Simulation summary

Task: estimate the r2SCAN meta-GGA result for In2Ga2P3As in No. 115.
Answer: lattice constant a 4.038 angstrom, lattice parameter c 11.54 angstrom, volumetric mass density 4.741 g/cm^3 and average nearest-neighbour interatomic distance 2.459 angstrom

Task: estimate the r2SCAN meta-GGA result for RuSn2 in No. 140 (+2% (110) biaxial strain).
Answer: lattice constant a 6.398 angstrom, lattice parameter c 5.882 angstrom, volumetric mass density 9.343 g/cm^3, average nearest-neighbour interatomic distance 2.798 angstrom, minimum distance from Sn to its nearest neighbors 2.782 angstrom and longest Sn–X distance (X = first-shell neighbor) 3.616 angstrom
Experiment gives unstrained RuSn2 (I4/mcm) a = 6.389, c = 5.693 Å (diffraction).

Q: What does r2SCAN meta-GGA give for CsYHgF6 in No. 149?
A: The lattice constant a is 6.143 angstrom, the volumetric mass density is 4.411 g/cm^3, the average nearest-neighbour interatomic distance is 2.292 angstrom, the minimum distance from Hg to its nearest neighbors is 2.316 angstrom and the longest Hg–X distance (X = first-shell neighbor) is 2.316 angstrom.

Q: What does r2SCAN meta-GGA give for Mg2ZnC3N6 in No. 12 (at 4 GPa)?
A: The lattice constant a is 5.543 angstrom, the b-axis lattice constant is 9.601 angstrom, the lattice parameter c is 5.027 angstrom, the volumetric mass density is 3.119 g/cm^3, the average nearest-neighbour interatomic distance is 1.455 angstrom and the minimum distance from N to its nearest neighbors is 1.221 angstrom.

Task: estimate the r2SCAN meta-GGA result for CoPt2Ni in No. 12.
Answer: lattice constant a 4.664 angstrom, b-axis lattice constant 2.692 angstrom, lattice parameter c 8.678 angstrom, volumetric mass density 15.73 g/cm^3, average nearest-neighbour interatomic distance 2.640 angstrom and average distance from Ni to its 12 nearest neighbors 2.667 angstrom

Task: estimate the r2SCAN meta-GGA result for Ba2CaZn3O3S3 in No. 146.
Answer: lattice constant a 6.813 angstrom, lattice parameter c 17.77 angstrom, volumetric mass density 4.569 g/cm^3, average nearest-neighbour interatomic distance 2.153 angstrom, minimum distance from Ba to its nearest neighbors 2.521 angstrom and longest Ba–X distance (X = first-shell neighbor) 2.532 angstrom

Q: What does r2SCAN meta-GGA give for TaMoSi2C4 in No. 156 (at 4 GPa)?
A: The lattice constant a is 3.143 angstrom, the lattice parameter c is 10.99 angstrom, the volumetric mass density is 6.729 g/cm^3, the average nearest-neighbour interatomic distance is 1.934 angstrom and the average Ta-site bond length (4 nearest neighbors) is 2.052 angstrom.

Q: What does r²SCAN+D3(BJ) give for ZrS2 in R-3m?
A: The lattice constant a is 3.673 angstrom, the lattice parameter c is 35.43 angstrom, the volumetric mass density is 3.738 g/cm^3 and the average nearest-neighbour interatomic distance is 2.563 angstrom.
In the lab, ZrS2 (phase not stated) shows a density of 3.87 g/cm³ (hexagonal).

Q: What does r2SCAN meta-GGA give for TiSi3C4 in No. 38 (+0.75% axial strain in the [010] direction)?
A: The lattice constant a is 3.132 angstrom, the b-axis lattice constant is 6.362 angstrom, the lattice parameter c is 8.886 angstrom, the volumetric mass density is 3.378 g/cm^3, the average nearest-neighbour interatomic distance is 1.906 angstrom and the minimum distance from Si to its nearest neighbors is 1.882 angstrom.

Task: estimate the r2SCAN meta-GGA result for CaLa2SnO in No. 123.
Answer: lattice constant a 5.089 angstrom, lattice parameter c 4.818 angstrom, volumetric mass density 6.023 g/cm^3 and average nearest-neighbour interatomic distance 2.682 angstrom

Q: What does r2SCAN meta-GGA give for AgGaSe2 in No. 115 (+2.4% axial strain in the [110] direction)?
A: The lattice constant a is 3.973 angstrom, the lattice parameter c is 6.317 angstrom, the volumetric mass density is 5.591 g/cm^3, the average nearest-neighbour interatomic distance is 2.492 angstrom, the minimum distance from Ag to its nearest neighbors is 2.639 angstrom and the longest Ag–X distance (X = first-shell neighbor) is 2.639 angstrom.
In experiments on unstrained AgGaSe2 (chalcopyrite, I-42d), the density is 5.84 g/cm³ (X-ray).

Q: What does r2SCAN meta-GGA give for Y2CN2O2 in No. 164 (+3% (0001) biaxial strain)?
A: The lattice constant a is 3.818 angstrom, the lattice parameter c is 8.016 angstrom, the volumetric mass density is 4.100 g/cm^3, the average nearest-neighbour interatomic distance is 1.811 angstrom, the minimum distance from C to its nearest neighbors is 1.231 angstrom and the longest C–X distance (X = first-shell neighbor) is 1.231 angstrom.

Task: estimate the r²SCAN+D3(BJ) result for Al4Te4BrClI2 in No. 1.
Answer: lattice constant a 7.754 angstrom, b-axis lattice constant 7.755 angstrom, lattice parameter c 8.154 angstrom, volumetric mass density 3.863 g/cm^3 and average nearest-neighbour interatomic distance 2.443 angstrom

Q: What does r2SCAN meta-GGA give for FeN4 in P-1 (-1% biaxial strain in the (001) plane)?
A: The lattice constant a is 2.930 angstrom, the b-axis lattice constant is 3.709 angstrom, the lattice parameter c is 3.781 angstrom, the volumetric mass density is 5.064 g/cm^3, the average nearest-neighbour interatomic distance is 1.442 angstrom and the minimum distance from N to its nearest neighbors is 1.313 angstrom.

Task: estimate the r2SCAN meta-GGA result for Ba2Rh2Zn in R-3m (-1.6% biaxial strain in the (0001) plane).
Answer: lattice constant a 4.440 angstrom, lattice parameter c 28.33 angstrom, volumetric mass density 5.624 g/cm^3, average nearest-neighbour interatomic distance 2.653 angstrom, minimum distance from Rh to its nearest neighbors 2.571 angstrom and longest Rh–X distance (X = first-shell neighbor) 2.776 angstrom

Q: What does r2SCAN meta-GGA give for V3Mo2 in No. 166 (-1.5% axial strain in the [0001] direction)?
A: The lattice constant a is 4.266 angstrom, the lattice parameter c is 13.40 angstrom, the volumetric mass density is 8.134 g/cm^3, the average nearest-neighbour interatomic distance is 2.605 angstrom, the minimum distance from Mo to its nearest neighbors is 2.599 angstrom and the longest Mo–X distance (X = first-shell neighbor) is 2.668 angstrom.